First-principles data

At the r²SCAN+rVV10 level, Nd<sub>3</sub>SbO<sub>3</sub> (space group C2/m) shows a volume of 21 Å3/atom.
At the r²SCAN+rVV10 level, Y2TeS2 (space group Immm) shows a volume of 30 Å3/atom.
According to r²SCAN, Ba<sub>2</sub>V<sub>2</sub>O<sub>7</sub> (space group P-1) has a volume of 16 Å3/atom.
According to r²SCAN+U, Cr<sub>3</sub>Ta<sub>8</sub>O<sub>24</sub> (space group Pmm2) has a volume of 12 Å3/atom.
According to r²SCANh, Rb<sub>2</sub>TeS<sub>4</sub> (space group P2<sub>1</sub>/c) has a volume of 34 Å3/atom.
At the r²SCAN+rVV10 level, BaSn<sub>3</sub>S<sub>4</sub> (space group Pm) shows a volume of 26 Å3/atom.
According to r²SCAN+D4, TiTaSe<sub>4</sub> (space group P2/m) has a volume of 22 Å3/atom.
At the r²SCAN level, eta-Mo<sub>3</sub>Mn<sub>3</sub>C shows a volume of 13 Å3/atom.
According to r²SCAN, BiSc<sub>2</sub>O<sub>2</sub> (space group I4/mmm) has a volume of 17 Å3/atom.
At the r²SCAN level, Sr2PtZn3 (space group Fmmm) shows a volume of 24 Å3/atom.
According to r²SCAN, LaBiO<sub>4</sub> (space group C2/c) has a volume of 15 Å3/atom.
At the r²SCAN level, Sc<sub>7</sub>Al<sub>3</sub> (space group Cmmm) shows a volume of 21 Å3/atom.
At the r²SCAN level, Mn4RuAl5 (space group P4/m) shows a volume of 14 Å3/atom.
At the optB86b-vdW level, Sn<sub>3</sub>S<sub>2</sub>Cl<sub>2</sub> (space group C2/m) shows a volume of 27 Å3/atom.
At the r²SCAN level, Ti3PtC (space group Cmcm) shows a volume of 14 Å3/atom.
According to r²SCAN+rVV10, LiGeF<sub>3</sub> (space group R3m) has a volume of 13 Å3/atom.
At the r²SCAN+U+rVV10 level, CrI<sub>3</sub> (space group P6<sub>3</sub>/mcm) shows a volume of 36 Å3/atom.
At the PBEsol level, Cr4ZnGaC2 (space group P-6m2) shows a volume of 11 Å3/atom.
In the lab, La2S3 (Pnma) shows a volume of 25.78 Å³/atom (diffraction). According to r²SCAN, La<sub>2</sub>S<sub>3</sub> (space group Pnma) has a volume of 25 Å3/atom.
According to r²SCAN, BeSnAsP (space group Cc) has a volume of 21 Å3/atom.
At the r²SCAN+rVV10 level, Ca<sub>4</sub>S<sub>3</sub> (space group R-3m) shows a volume of 26 Å3/atom.
At the r²SCAN level, Mg<sub>2</sub>TiO<sub>4</sub> (space group C2/m) shows a volume of 12 Å3/atom.
According to r²SCAN, ScHf<sub>2</sub>N<sub>2</sub> (space group Immm) has a volume of 14 Å3/atom.
At the r²SCAN level, Sr<sub>2</sub>HfO<sub>4</sub> (space group Pbam) shows a volume of 15 Å3/atom.
At the r²SCAN level, Ni<sub>7</sub>PdSn<sub>8</sub> (space group P-1) shows a volume of 17 Å3/atom.
In experiments on CoTe6O13 (R-3), the volume is 14.15 Å³/atom (298 K, diffraction). According to r²SCAN+U, CoTe6O13 (space group R-3) has a volume of 14 Å3/atom.
According to r²SCAN, Bi3Al5O12 (space group Ia-3d) has a volume of 12 Å3/atom.
According to optB86b-vdW, ZrTe4 (space group P21/m) has a volume of 33 Å3/atom.
At the vdW-DF-cx level, Hg<sub>8</sub>In (space group C2/m) shows a volume of 24 Å3/atom.
In the lab, Ba2As (I4/mmm) shows a volume of 38.07 Å³/atom (diffraction). At the r²SCAN+rVV10 level, Ba2As (space group R-3m) shows a volume of 50 Å3/atom.
According to r²SCAN+U, Ni<sub>18</sub>MnO<sub>20</sub> (space group I4/mmm) has a volume of 9 Å3/atom.
In experiments on LiTi2O4 (Fd-3m), the volume is 10.55 Å³/atom (diffraction). At the r²SCAN level, LiTi<sub>2</sub>O<sub>4</sub> spinel shows a volume of 11 Å3/atom.